crystal  space group  theory  calculated band gap [eV]  measured
Cd3GeO5  P4/nmm  DFT-HSE06  1.98  -
LaNiBi  P4/nmm  DFT-HSE06  0.00  -
lanthanum borogermanate stillwellite  P3_1  DFT-r2SCAN  4.86  -
Cu3PaS4  P-43m  r²SCAN+rVV10  0.49  -
RbMgScF6  F-43m  DFT-r2SCAN  7.38  -
ScCuZnP2  P3m1  DFT-HSE06  0.36  -
vacancy-ordered double perovskite cesium hexachlorostannate  Fm-3m  r²SCAN+rVV10  3.06  optical gap 3.97 eV (cubic vacancy-ordered double perovskite, powder, UV-visible reflectance/absorption)
K2ZrBr2Cl4  C2/m  DD-r²SCANH with spin-orbit coupling  5.99  -
Ca2PI  R-3m  DFT-r2SCAN  1.99  -
YOsSi  P-62m  DFT-r2SCAN  0.00  -
Ta4Hg2C3  P-3m1  DFT-r2SCAN  0.00  -
TaBO4  I41/amd  an optimally tuned hybrid with spin-orbit coupling  5.93  -